DFT results

Q: What does PBEsol give for SnGe₃Si₂N₈ (space group Pm) (uniaxial strain ∥ [010]: +1.6%)?
A: The volume per atom is 12.4 A^3/atom.

Q: What does SevenNet-l3i5 (machine-learned potential) give for Sr₂ScReO₆ (space group Fm3̄m) ((001) in-plane biaxial strain of +0.75%)?
A: The volume per atom is 13.4 A^3/atom.

Q: What does MACE-MPA-0 (machine-learned potential) give for ZrCu2Cd (space group Fm-3m)?
A: The volume per atom is 16.6 A^3/atom.

Q: What does PBEsol give for Ge₂Sb₂Te₅ (space group P1̄) (ordered, space group P1̄, 50% unlike pairs)?
A: The volume per atom is 29.9 A^3/atom.

Task: estimate the PBEsol result for Ta₂NbN₃ (space group P6̄2m).
Answer: volume per atom 11.2 A^3/atom

Task: estimate the PET-OMat-S (machine-learned potential) result for W₄Mo₃N₇ (space group P3m1).
Answer: volume per atom 10.3 A^3/atom

Task: estimate the rSCAN result for Li₆AsO₅Cl (space group F4̄3m).
Answer: volume per atom 11.5 A^3/atom

Task: estimate the PBE+D3(BJ) result for Mo₄Se₅Te₃ (space group P3m1).
Answer: volume per atom 21.2 A^3/atom

Q: What does PBEsol give for SiO₂ (space group Ima2)?
A: The volume per atom is 18.2 A^3/atom.
As measured, SiO2 (P3221) has a volume of 12.55 Å³/atom (diffraction).

Q: What does PBEsol give for In₂GaBN₄ (space group P3m1)?
A: The volume per atom is 12.0 A^3/atom.

Task: estimate the PET-OMat-S (machine-learned potential) result for MnN (space group P6₃mc).
Answer: volume per atom 10.1 A^3/atom

Q: What does PET-OMAD-S (machine-learned potential) give for Ga₃AlP₄ (space group Amm2) ((001) in-plane biaxial strain of -1%)?
A: The volume per atom is 20.0 A^3/atom.

Q: What does PBEsol give for GaAlPSb (space group R3m)?
A: The volume per atom is 24.6 A^3/atom.

Q: What does PBE+D3(BJ) give for SnZnO₂ (space group P4mm) (at a pressure of 1 GPa)?
A: The volume per atom is 15.4 A^3/atom.

Q: What does PBE+D3(BJ)-ATM give for InGaAl₂N₄ (space group P6̄m2) (at a pressure of 8 GPa)?
A: The volume per atom is 11.2 A^3/atom.

Q: What does MACE-MPA-0 (machine-learned potential) give for GeSi₉ (space group I4̄) ((001) in-plane biaxial strain of -1.6%)?
A: The volume per atom is 20.4 A^3/atom.